## Lu3Mn2Si3 (Cmcm)
r²SCAN results
bulk modulus: 94 GPa

## CeVO4 (C2/m, no. 12)
r²SCAN results
bulk modulus: 94 GPa
measured: CeVO4 (zircon, I41/amd): bulk modulus 125 GPa (powder, 300 K, high-pressure synchrotron XRD)